Simulation summary

Q: What does RS-DDH give for BaSeWO6 [P3]?
A: The computed E_g (direct) is 5.702 eV.

Q: What does MACE-MPA-0 (machine-learned potential) give for Hf3Ru6In2Ga [Immm]?
A: The atomic volume is 16.4 Å³/atom.

Task: estimate the r²SCAN+D3(BJ) result for thortveitite-type indium digermanate.
Answer: relative permittivity ε_r (electronic contribution, averaged over directions) 3.573 and orientationally averaged refractive index in the long-wavelength limit 1.890

Q: What does DFT-HSE06 give for ZnS [P3m1]?
A: The computed band gap E_g is 3.32 eV.
When ZnS (β (cubic)) is measured, the band gap is 3.6 eV (direct).

Task: estimate the DFT-r2SCAN result for PbMg4Te2Se3 [Cm].
Answer: bulk modulus B_0 36 GPa

Task: estimate the r²SCAN+D3(BJ) result for akimotoite (MgSiO3) [R-3].
Answer: mass density 3.853 g/cm^3, average nearest-neighbor distance ⟨d_NN⟩ 1.805 Å, unit-cell edge length a 4.717 Å, cell parameter along the c axis 13.47 Å and minimum distance from Mg to any other atom 1.984 Å
In the lab, it shows a density of 3.795 g/cm³ (ilmenite structure, 298 K) and a = 4.728, c = 13.558 Å (single crystal, single-crystal X-ray diffraction).

Task: estimate the SevenNet-0 (machine-learned potential) result for KInO2 [P-3m1] (remark: without LO-TO splitting).
Answer: highest phonon wavenumber at q = 0 (without LO–TO splitting) 443 cm⁻¹

Q: What does DFT-HSE06 give for Cu2HgSiS2Se2 [Fmm2]?
A: The electron effective mass is 0.17 m_e.

Q: What does DFT-PBEsol give for Pb7CdTe8 [Pmmm]?
A: The softest optical mode frequency at q = 0 (negative if unstable) is -38.01 cm⁻¹.

Task: estimate the DFT-r2SCAN result for Zn4SeS3F4 [P1].
Answer: average distance between S and its 3 nearest neighbours 2.258 Å

Task: estimate the DFT-PBEsol result for Ti3Ta3C4Si2 [P3m1].
Answer: C33 353.1 GPa, C44 183.6 GPa, VRH Poisson's ratio 0.243, longitudinal sound speed in the polycrystalline material 6.780 km/s, transverse sound velocity v_t of the polycrystalline aggregate 3.949 km/s and Debye characteristic temperature from elastic data 566.1 K

Q: What does DFT-r2SCAN give for Ta2W3CN4 [P3m1]?
A: The formation enthalpy is -0.67 eV per atom.

Q: What does HSE06+D3(BJ) give for Bi3SbS4Br4 [P1] (-1.2% biaxial strain in the (100) plane)?
A: The computed band gap E_g is 2.10 eV.

Task: estimate the HSE12s result for Ti2MoPt [Fm-3m].
Answer: computed band gap E_g 0.00 eV

Q: What does rVV10 give for CaAgSCl [R3m] (remark: doubtful: the cell is unstable against strain in DFT)?
A: The C11 is 60.38 GPa, the C12 is 15.49 GPa, the C13 is 8.25 GPa, the C33 is 44.00 GPa and the C44 is -14.91 GPa.

Task: estimate the DFT-PBEsol result for dilithium oxide [Fm-3m] (+2.25% [001]/[110] shear strain).
Answer: softest optical mode frequency at q = 0 (negative if unstable) 424.2 cm⁻¹, relative permittivity ε_r (electronic contribution, averaged over directions) 2.945 and orientationally averaged refractive index in the long-wavelength limit 1.716
In experiments on unstrained Li2O (Fm-3m), the electronic permittivity is 2.68 (infrared reflectivity) and the refractive index is 1.644 (at 589 nm, handbook value).

Task: estimate the DFT-PBEsol result for Au2In [Cmcm].
Answer: D(E) averaged from about 0.2 eV below to about 0.2 eV above E_F 0.324 states/eV per atom, direction-averaged Drude plasma frequency 7.750 eV and direction-averaged ρλ 9.801 10⁻¹⁶ Ω m²

Q: What does DFT-r2SCAN give for Zn2Y2Cu2As3P [Cm] (biaxially strained by +1% in the (001) plane)?
A: The unit-cell edge length a is 15.21 Å, the b lattice parameter is 4.102 Å, the cell parameter along the c axis is 7.012 Å, the mass density is 5.978 g/cm^3, the average nearest-neighbor distance ⟨d_NN⟩ is 2.533 Å and the shortest Y–X distance (X in the first shell) is 2.843 Å.

Task: estimate the DFT (LDA) result for WMo2Pt [P4/mmm].
Answer: C13 263.7 GPa, C33 409.9 GPa, C44 201.8 GPa, VRH Poisson's ratio 0.312, longitudinal sound speed in the polycrystalline material 5.581 km/s and transverse sound velocity v_t of the polycrystalline aggregate 2.917 km/s

Q: What does DFT-r2SCAN give for Lu10PN [P2/m]?
A: The Debye characteristic temperature from elastic data is 196.2 K.

Q: What does DFT-r2SCAN give for Zr3In [P63/mmc]?
A: The softest optical mode frequency at q = 0 (negative if unstable) is 91.75 cm⁻¹.

Q: What does DFT-r2SCAN give for half-Heusler MnCoTe (-3% [111] uniaxial strain)?
A: The total magnetic moment per atom is 1.33 μB/atom.

Q: What does DFT-PBEsol give for Pb6ZnTe7 [I4/mmm] (remark: without LO-TO splitting)?
A: The highest phonon wavenumber at q = 0 (without LO–TO splitting) is 150 cm⁻¹.

Q: What does PET-MAD-S 1.6 (machine-learned potential) give for Fr6Se2IBr [P-6m2]?
A: The atomic volume is 59.5 Å³/atom.